Crystal & Symmetry & System & measured & Theory & Remark & Result \\
\hline
Ruddlesden-Popper Ba3Hf2O7 & - & (001) film at +2% biaxial strain, space group Cmcm, the ideal Ruddlesden-Popper cell's axes a ≤ b & - & PBEsol & not checked against measurements; functionals give different space groups & lattice parameter a 4.239 Å; lattice constant b 4.239 Å; cell parameter along the c axis 21.360 Å; V_cell/Z 191.95 Å^3; mean angle subtended at a shared anion by adjacent octahedral cations 176.6 deg \\
wurtzite GaN with 4.17% Mg and 2.08% Ta on the cation sublattice & - & stress-free, one quasi-random Ga45Mg2TaN48 cell & - & PBEsol & not checked against measurements & lattice parameter a 3.196 Å; unit-cell edge c 5.194 Å \\
wurtzite GaN with Ge on 6.25% of the cation sites and compensating vacancies on 2.08% of the cation sites & - & stress-free, one quasi-random Ga44Ge3N48 cell & - & PBEsol & not checked against measurements & lattice parameter a 3.181 Å; unit-cell edge c 5.182 Å \\
BaSnO₃ in its perovskite form & - & (001) film at -2% biaxial strain, space group I4/mcm, pseudocubic axes a ≤ b & - & LDA & not checked against measurements & lattice parameter a 4.003 Å; lattice constant b 4.003 Å; cell parameter along the c axis 4.155 Å; V_cell/Z 66.60 Å^3; mean angle subtended at a shared anion by adjacent octahedral cations 171.8 deg \\
rutile TiO₂ with 1 Ti replaced by Si in a supercell of 8 formula units & - & (101) film clamped to the lattice of IrO2, space group P-1, the ideal rutile cell's axes & - & r2SCAN+rVV10 & not checked against measurements & lattice parameter a 4.602 Å; lattice constant b 4.474 Å; cell parameter along the c axis 2.924 Å; V_cell/Z 30.10 Å^3; largest departure of a unit-cell angle from 90° 0.5 deg \\
wurtzite AlN with B on 4.17% of the cation sites & - & (0001) film at +2% biaxial strain, one quasi-random Al46B2N48 cell & - & PBEsol & not checked against measurements & lattice parameter a 3.153 Å; unit-cell edge c 4.886 Å \\
GaN in the layered hexagonal phase, with the layers constrained to be flat & - & clamped to the wurtzite phase's (0001) plane at +1% biaxial strain & - & LDA & not checked against measurements & lattice parameter a 3.184 Å; unit-cell edge c 4.913 Å \\
AlRu & Pm3̄m & - & a = 2.992 Å (diffraction) & PBEsol & - & lattice parameter a 2.977 Å \\